DFT results

Formula  Space group  System  measured  Functional  Volume [Å^3/atom]
orthorhombic strontium niobium oxide Sr2Nb2O7  Pnma, #62  nonmagnetic calculation  Sr2Nb2O7 (Cmc21): volume = 13.58 Å³/atom (diffraction)  r2SCAN  14.0